Computed values

Formula & Symmetry & Case & Theory & Remark & Result \\
\hline
Sr3Ag4Ge4 & Immm & (114) surface & RPBE & - & ΔE$_{ads}$ of undissociated O$_{2}$ at the RPBE level -2.44 eV \\
In5Bi2Te & Cm & (001) surface & RPBE & relaxed again to a volume 11% larger than its try's & DFT-RPBE adsorption energy E$_{ads}$ of O 0.46 eV; adsorption energy of CO calculated with the RPBE functional -0.01 eV; relative adsorption energy E$_{ad}$(O) − E$_{ad}$(CO) at the RPBE level 0.47 eV \\
A15 Nb$_{3}$Pt & - & (111) slab & DFT (PBEsol) & - & electron work function 3.98 eV \\
Pb$_{2}$Zn(BO$_{3}$)$_{2}$ & C2/m & - & G0W0 with spin-orbit coupling & - & calculated bandgap 4.09 eV \\
ordered Cd$_{0.25}$Zn$_{0.75}$Te & P$\bar{4}$3m & (110) slab & DD-RSH-CAM, as a correction to r2SCAN+rVV10 & - & IP (DD-RSH-CAM) 5.86 eV; electron affinity (EA) from the DD-RSH-CAM hybrid functional 3.36 eV \\
MnFeO(BO$_{3}$) & Pnma & - & r2SCAN+U & - & net magnetization 0.00 Bohr magnetons per atom \\
Ta$_{2}$Tc & I4/mmm & - & r2SCAN meta-GGA & - & enthalpy of formation -0.45 eV atom⁻¹ \\
BaPtGe$_{3}$ & I4mm & - & r2SCAN meta-GGA & - & enthalpy of formation -0.68 eV atom⁻¹ \\
LaAuZnP2 & P3m1 & (0001) surface & r2SCAN meta-GGA & - & surface energy per unit area 0.56 J/m^2 \\
NaYOsH$_{6}$ & F$\bar{4}$3m & - & evGW0 from r2SCAN & - & minimum vertical QP gap in eigenvalue-only self-consistent GW with fixed W (evGW0) 4.57 eV \\
BaLaCuSe3 & Pnma & - & HSE06 hybrid DFT & - & calculated bandgap 1.97 eV \\
Ca$_{6}$GeO$_{8}$ & Fm$\bar{3}$m & - & a hybrid's calculation of manganese's light (HSE06 ΔSCF on r2SCAN+U's structure, scaled to measurement) & - & luminescence energy of divalent manganese 1.989 eV \\